Compound	Symmetry	Case	Functional	Result	observed
zinc indium telluride (Zn<sub>5</sub>In<sub>2</sub>Te<sub>8</sub>)	No. 119	-	AMSET without the carriers' screening of phonons (r2SCAN's bands fitted to HSE06's, with spin-orbit coupling)	AMSET-calculated electron mobility μ<sub>e</sub> at 900 K 68 cm² V⁻¹ s⁻¹; peak n-type thermoelectric power factor S²σ at 900 K from AMSET 11.3 μW/(cm K²); AMSET-predicted Seebeck coefficient α at 900 K for 10¹⁹ cm⁻³ electron doping -287 μV K⁻¹; maximum figure of merit zT under electron doping at 900 K using an assumed lattice thermal conductivity 0.68; AMSET electron mobility along the second-best axis at 900 K 68 cm² V⁻¹ s⁻¹; electron POP scattering rate at 900 K (undoped crystal) 109.8 per ps	-
La2MgMnO6	R-3	(01-15) surface	r²SCAN	specific surface energy 1.59 J/m²	-
calcium tin oxide (CaSn<sub>2</sub>O<sub>3</sub>)	No. 62	(010)-oriented surface	r²SCAN	specific surface energy 0.09 J/m²	-
ordered Sc<sub>2</sub>Se<sub>0.5</sub>S<sub>2.5</sub>	No. 12	-	HSE06	theoretical lowest direct bandgap 0.99 eV	-
PbTi2O6	C2/m	-	r2SCAN, without spin-orbit coupling, at 300 K	m*<sub>DOS</sub>,e 0.77 m₀; density of states effective mass of holes m<sub>dh</sub> 6.57 m₀	-
indium sulfide (In<sub>2</sub>S<sub>3</sub>)	No. 44	-	HSE06	volume per atom 27.3 Å3/atom	In2S3 (R-3c): volume = 21.83 Å³/atom (diffraction)
scandium hafnium nitride (Sc<sub>2</sub>HfN<sub>3</sub>)	No. 139	-	r2SCAN, Reuss's bound at 300 K	bulk modulus (Reuss bound) at room temperature calculated with r²SCAN 229.2 GPa	-
LiSr3TaO6	R-3c	-	HSE06, with a core hole and no reference	average O 1s binding energy (HSE06, core hole) 526.21 eV	-